Calculated properties

formula	symmetry	case	method	remark	calculated band gap [eV]	measured
ilmenite-type magnesium metagermanate(11-20)	-	film 9.9 angstroms in thickness	PBEsol	-	2.61	bulk MgGeO3 (Pbca): optical gap = 5.68 eV (polycrystal, 295 K, diffuse reflectance)
rutile titanium dioxide(1 0 0)	P4₂/mnm	film 9.2 angstroms in thickness	HSEsol	-	3.98	bulk TiO2 (rutile, P42/mnm): band gap = 3.0 eV
L10 NiCu	P4/mmm	-	BLYP	-	0.00	-
ordered In₀.₆Ga₀.₄As(0 1 0)	Cm	film 6.4 angstroms in thickness	PBE	-	0.49	-
alpha-chromium(1 1 1)	-	film 9.9 angstroms in thickness	PBE	doubtful	0.00	bulk Cr (Im-3m): band gap = 0 eV (a metal, no gap)
MgSn2GeO4	Pm	sheet, 1 layer	PBEsol0	-	4.14	-
SrCo₂As₂(1 0 1)	I4/mmm	film 7.5 angstroms in thickness	PBE	-	0.00	-
lanthanum tantalate (LaTaO₄)	C2/m	-	HSE06@PBE	-	5.52	-
boron nitride (BN)	P-6m2	freestanding sheet, number of layers: 3	HSE06@PBE	-	5.72	BN (P-6m2): optical gap = 5.83 eV (film, 1 layer, UV-vis absorption)
Sc₂GaAlO₆	R3	-	PBE0	-	6.98	-
HfTiNb₂O₈	Cm	-	HSE06	-	0.00	-
dicobalt boride (Co₂B)	I4/mcm	(1 0 1) face, film 6.4 angstroms in thickness	PBEsol	-	0.00	bulk Co2B (I4/mcm): band gap = 0 eV (a metal, no gap)